| Formula | Space group | Case | Theory | Remark | Result | expt. |
|---|---|---|---|---|---|---|
| ZrN | P63/mmc | - | WC | doubtful | mean Fermi speed 4.753 10⁵ m/s | - |
| rhombohedral CaSeTeZn | No. 160 | - | PET-OMat-S (machine-learned potential) | - | ΔE_f -0.98 eV per atom | - |
| cubic Cd3S4Zn | No. 215 | biaxial ε_∥ = -0.5%, (001) plane | Stillinger-Weber (force field) | - | lowest optical phonon frequency at Γ (imaginary shown as negative) 130.4 cm⁻¹ | - |
| skutterudite NiSb3 | - | - | PBE | - | lowest optical phonon frequency at Γ (imaginary shown as negative) 62.47 cm⁻¹ | - |
| trigonal Ga2NP | No. 156 | - | r2SCAN+rVV10 | - | average volume per atom 15.5 A^3/atom | - |
| rhombohedral Cl3Cr | No. 148 | keeping the CrBr3 lattice | HSE06 | - | net magnetization 0.75 μB per atom | unstrained Cl3Cr (rhombohedral low-temperature phase, R-3): saturation moment per atom 0.75 μB (in a saturating field, 2 K, magnetization) |
| trigonal Al4AsIn2N5 | No. 156 | - | rev-vdW-DF2 | - | average DOS within approximately ±0.4 eV of the Fermi level 0.120 states/eV per atom | - |
| cubic SiZr | No. 225 | - | r2SCAN+rVV10 | - | average volume per atom 19.6 A^3/atom | SiZr (Cmcm): volume 17.49 Å³/atom (diffraction) |
| tetragonal Fe6GePt | No. 123 | -1.6% [001] uniaxial strain | PBE | - | average volume per atom 12.4 A^3/atom | - |
| hexagonal CNaPt3 | No. 191 | keeping the NaPt3B lattice | PBE | - | calculated VBM–CBM gap 0.00 eV | - |
| monoclinic HfS4Zr | No. 12 | C2/m atomic arrangement with 67% mixed pairs | PET-OMat-S+D3(BJ) (machine-learned potential) | - | total energy minus that of the C2/m configuration in which 33% of pairs are unlike 0.543 meV/atom | - |
| WMoTe4 | P-6m2 | - | PW91 | doubtful: it includes the strain energy of another functional's geometry | ΔE_f -0.18 eV per atom | - |
| orthorhombic AlB3P4 | No. 44 | - | GFN1-xTB (tight binding) | - | average volume per atom 17.1 A^3/atom | - |
| Zr2NbO6 | P-3m1 | - | PBEsol | - | average DOS within approximately ±0.2 eV of the Fermi level 0.664 states/eV per atom | - |
| PbSiS4 | P-4m2 | - | r2SCAN+rVV10 | - | lowest optical phonon frequency at Γ (imaginary shown as negative) 30.02 cm⁻¹ | - |
| orthorhombic Al3La2O9Y | No. 65 | P = 3 GPa | PBEsol | - | unit-cell edge length a 5.269 angstrom; b 15.79 angstrom; cell parameter along the c axis 3.722 angstrom; mass per unit volume 6.346 g/cm^3; mean nearest-neighbor separation 2.007 angstrom | - |